First-principles data

sodium thiocyanate (space group Pmn2$_1$)
functional: r2SCAN
net moment: 0.00 μB per atom

NaK$_2$BP$_2$ (space group C2/m)
functional: r²SCAN+rVV10
volume: 26.6 Å³ per atom
measured: volume 27.16 Å³/atom (diffraction)